DFT results

formula; space group; system; method; result; measured
Mg3TeO6; R-3; -; HSE06@PBE; theoretical band gap 4.88 eV; -
WSSe; P-3m1; sheet, 4 layers; LDA; ionization energy 4.67 eV; -
PdPt3S3Te; Pm; -; PET-OMat-S (machine-learned potential); bulk modulus 100 GPa; -
NbMoB4; P6/mmm; neutral antisite Mo on the Nb sublattice (MoNb), 24-atom cell; PBEsol; "mean outward shift of the defect site's first shell of neighbours -0.006 Å; largest shift of a host atom 0.007 Å"; -
LiMoC2; R-3m; (11-20) surface, 9.2 Å film; PBEsol; density of states within about 0.2 eV of the Fermi level 0.385 states/eV per atom; -
GaAlAs2; Cm; neutral missing As atom (VAs) (site 6 of 6), 36-atom cell; r2SCAN; "mean outward shift of the defect site's first shell of neighbours -0.127 Å; largest shift of a host atom 0.420 Å"; -
Nb2CN; P3m1; (11-20) surface, 9.8 Å film; PBE; density of states within about 0.2 eV of the Fermi level 0.559 states/eV per atom; -
CdSnO3; C2/m; -; LAK; theoretical band gap 1.49 eV; CdSnO3 (Pnma): optical gap 3.0 eV (at an unstated temperature)
MoRu; P-6m2; neutral missing Mo atom (VMo), under +1.6% of biaxial strain in the (0001) plane, 36-atom cell, Mo-rich; MACE-MPA-0 (machine-learned potential); defect formation energy 2.00 eV; -
(1 0 0)-oriented Nb2CTe surface; Imm2; 6.4 Å film; PET-OMAD-S (machine-learned potential); surface energy 1.04 J/m2; -
Co; Fm-3m; (001) surface, 15.6 Å film; PBEsol; work function 4.77 eV; Co (fcc, Fm-3m): work function 5 eV
(1 0 0)-oriented PrOCl surface; P4/nmm; 3.9 Å film; SevenNet-0 (machine-learned potential); surface energy 0.42 J/m2; -